Calculated properties

| Crystal | Space group | Case | Theory | Remark | Result | observed |
|---|---|---|---|---|---|---|
| Cu3SbS4 | Pmn21 | Ge substituting for S (site 3 of 3), 1 in 16 | DFT-r2SCAN | - | density of states within about 0.4 eV of the Fermi energy 0.346 states/eV per atom | - |
| As2 Ca1 Co2 | I4/mmm | - | DFT-r2SCAN | - | density of states within about 0.4 eV of the Fermi energy 0.481 states/eV per atom; DOS spin polarization near E_F 7.95 %; largest single-site spin moment (m_max) 0.838 μ_B | ordered moment 0.37 μB (for Co, 10 K, saturation magnetisation) |
| Ge1 Mn2 S4 | Fd3̄m | neutral germanium-on-manganese antisite defect, calculated in a cell of 28 atoms | DFT-PBEsol | - | density of states within about 0.4 eV of the Fermi energy 0.670 states/eV per atom; DOS spin polarization near E_F -41.43 %; total spin moment m_s of the cell 11.56 μ_B; largest single-site spin moment (m_max) 1.930 μ_B | - |
| pyrite IrO₂ | - | cadmium on the iridium site, with 25% cadmium | DFT-PBEsol | - | density of states within about 0.4 eV of the Fermi energy 0.572 states/eV per atom | - |
| ZrTaC2 | R-3m | Hf substituting for Zr, 1 in 8 | DFT-r2SCAN | - | density of states within about 0.4 eV of the Fermi energy 0.243 states/eV per atom | - |
| Ir2 Si1 | Pnma | germanium on the silicon site, 1 in every 8 substituted | HSEsol | - | density of states within about 0.4 eV of the Fermi energy 0.317 states/eV per atom | - |
| Mg1 Rh1 Zn1 | I4mm | - | SOGGA | - | density of states within about 0.4 eV of the Fermi energy 0.290 states/eV per atom | - |
| S1 Se3 Ta1 W1 | P3̄m1 | antimony on the selenium site (site 2 of 3), 1 in every 18 substituted | r2SCAN+D3(BJ) | - | density of states within about 0.4 eV of the Fermi energy 0.348 states/eV per atom | - |
| F6 Rb2 Tc1 | P3̄m1 | neutral technetium self-interstitial, calculated in a cell of 27 atoms | DFT-r2SCAN | doubtful: the cell isn't fully relaxed | density of states within about 0.4 eV of the Fermi energy 0.491 states/eV per atom | - |
| Ir1 Ti1 Zn2 | F4̄3m | - | DFT-r2SCAN | - | density of states within about 0.4 eV of the Fermi energy 0.620 states/eV per atom | - |
| Nb2 S8 Ta1 W1 | P6̄m2 | phosphorus on the sulfur site (site 3 of 4), 1 in every 32 substituted | rVV10 | - | density of states within about 0.4 eV of the Fermi energy 0.543 states/eV per atom | - |
| Mo2 Nb1 Se8 V1 | P6̄m2 | phosphorus on the selenium site (site 4 of 4), 1 in every 24 substituted | HSE06+D3(BJ) | doubtful: the cells may be in different spin or electronic states, so their differences needn't come from the stated change | density of states within about 0.4 eV of the Fermi energy 0.188 states/eV per atom; DOS spin polarization near E_F 5.23 %; total spin moment m_s of the cell 3.015 μ_B | - |
| Ga3 Rh1 Sr1 | I4mm | - | rMS-RPBEl | - | density of states within about 0.4 eV of the Fermi energy 0.487 states/eV per atom | - |
| TaPd2Cu | I4/mmm | neutral Cu-on-Pd antisite, 32-atom cell | TM | - | density of states within about 0.4 eV of the Fermi energy 0.582 states/eV per atom | - |
| Cu1 Ga2 Ti6 | P6̄2m | neutral vacant titanium site (12-fold site), calculated in a cell of 27 atoms | DFT-PBEsol | - | density of states within about 0.4 eV of the Fermi energy 1.227 states/eV per atom | - |
| C4 Ni1 Sc3 | Immm | zirconium on the scandium site (8-fold site), 1 in every 12 substituted | DFT-r2SCAN | - | density of states within about 0.4 eV of the Fermi energy 0.282 states/eV per atom | - |
| Heusler NbRu₂Al | - | gallium on the aluminum site, 1 in every 8 substituted | mBEEF | - | density of states within about 0.4 eV of the Fermi energy 0.060 states/eV per atom | - |
| Al1 Ni1 Ru1 Ti1 | F4̄3m | copper on the nickel site, 1 in every 8 substituted | r2SCAN+rVV10 | - | density of states within about 0.4 eV of the Fermi energy 0.632 states/eV per atom | - |
| Fe2 Mn1 Si1 | Fm3̄m | cobalt on the silicon site, 1 in every 8 substituted | DFT-r2SCAN | - | density of states within about 0.4 eV of the Fermi energy 0.970 states/eV per atom; DOS spin polarization near E_F 3.23 %; total spin moment m_s of the cell 43.45 μ_B; largest single-site spin moment (m_max) 2.113 μ_B | - |
| Ti2NbSn | Fm-3m | neutral Ti-on-Sn antisite, 32-atom cell | DFT-r2SCAN | - | density of states within about 0.4 eV of the Fermi energy 0.901 states/eV per atom | - |
| YLuCu4O8 | I-4 | - | AM05 | doubtful: the run may have ended in a false, metastable or unconverged electronic or spin state | density of states within about 0.4 eV of the Fermi energy 0.482 states/eV per atom; largest single-site spin moment (m_max) 0.000 μ_B | - |
| Mn1 Ni1 Pd6 | P4/mmm | cobalt on the nickel site, 1 in every 4 substituted | DFT-PBEsol | - | density of states within about 0.4 eV of the Fermi energy 1.263 states/eV per atom; DOS spin polarization near E_F -22.44 %; total spin moment m_s of the cell 25.65 μ_B; largest single-site spin moment (m_max) 3.914 μ_B | - |
| Nb1 Se4 | C2/c | zirconium on the niobium site, 1 in every 6 substituted | DFT-PBEsol | - | density of states within about 0.4 eV of the Fermi energy 0.242 states/eV per atom | - |
| LaIrSiP | P4/nmm | - | rSCAN | - | density of states within about 0.4 eV of the Fermi energy 0.317 states/eV per atom | - |
| Ge4 Ni6 Pt1 | P3m1 | - | DFT-HSE06 | - | density of states within about 0.4 eV of the Fermi energy 0.335 states/eV per atom | - |
| B2 V3 | P4/mbm | tellurium on the boron site, 1 in every 12 substituted | AM05 | - | density of states within about 0.4 eV of the Fermi energy 0.434 states/eV per atom | - |
| Co1 Fe1 Mn1 V1 | F4̄3m | chromium on the manganese site, 1 in every 8 substituted | DFT-r2SCAN | doubtful | density of states within about 0.4 eV of the Fermi energy 0.356 states/eV per atom; DOS spin polarization near E_F 34.47 %; total spin moment m_s of the cell 38.73 μ_B; largest single-site spin moment (m_max) 3.110 μ_B | - |
| Au1 Cu2 Zn1 | Pmmm | - | DFT-r2SCAN | - | density of states within about 0.4 eV of the Fermi energy 0.274 states/eV per atom | - |
| CaMg2Pt | Pnma | In substituting for Mg, 1 in 16 | DFT-PBEsol | - | density of states within about 0.4 eV of the Fermi energy 0.470 states/eV per atom | - |
| LaAg2Al3 | P6/mmm | - | DFT-HSE06 | - | density of states within about 0.4 eV of the Fermi energy 0.257 states/eV per atom | - |
| B11 TiAu | - | - | DFT-HSE06 | - | density of states within about 0.4 eV of the Fermi energy 0.388 states/eV per atom | - |
| T′-La₂CuO₄ | I4/mmm | tungsten on the lanthanum site, 1 in every 10 substituted | DFT-PBEsol | - | density of states within about 0.4 eV of the Fermi energy 0.217 states/eV per atom | - |